Crystal  Symmetry  Case  Method  Remark  Result  experiment
ScGaAlInO6  R3, No. 146  neutral Al on the In site, 40 atoms per supercell  HSE03  -  calculated widest gap in the density of states around EF 4.818 eV; calculated occupied-unoccupied gap 4.818 eV  -
Ge3Si2C3  P3m1, No. 156  -  PW91  -  average DOS within approximately ±0.2 eV of the Fermi level 0.197 states/eV per atom  -
beta-TaNO (001)  -  7.6 Å thick  PBE  -  ionisation energy 6.86 eV  -
HfTiAs2Br2  Pm, No. 6  free-standing 2D crystal, 1-layer  PBE+D3(BJ)  doubtful  ionisation energy 4.96 eV  -
GaAlP2  R3m  neutral Ga vacancy, 28-atom cell  PBEsol  -  average outward relaxation of the first-neighbor shell around the defect -0.156 Å; max. displacement of host atoms 0.167 Å  -
D022 TaAl3 (100)  -  3.8 Å thick  PBEsol  doubtful  average DOS within approximately ±0.2 eV of the Fermi level 0.992 states/eV per atom  -
FeCo4 (110)  I4/mmm, No. 139  6.9 Å thick  PBEsol  -  mean nearest-neighbour (NN) spacing 2.406 Å; slab thickness d between the centres of the outermost atoms 5.276 Å; smallest interatomic separation 2.386 Å  -
InAl2BSb4  R3m, No. 160  -  r2SCAN  -  calculated E_gap 0.00 eV  -
InSe  R3m, No. 160  free-standing 2D crystal, 2 ML  HSE06@PBE  -  E_vac − E_CBM 4.32 eV  InSe (layered, R3m): electron affinity = 4.45 eV (few layers)
antiperovskite Sr3SnO  -  Sb dopant on a Sn site, 1/7 substitution  PET-OMat-S (machine-learned potential)  -  substitutional energy -0.48 eV  -
B1 YN (110)  -  6.9 Å thick  PBEsol  doubtful: it includes the strain energy of another functional's geometry  surface formation energy 2.14 J/m^2  -
Ba2TiNbO6  P4/mmm  neutral Ba interstitial, 30-atom cell  PBEsol  -  average DOS within approximately ±0.4 eV of the Fermi level 0.227 states/eV per atom  -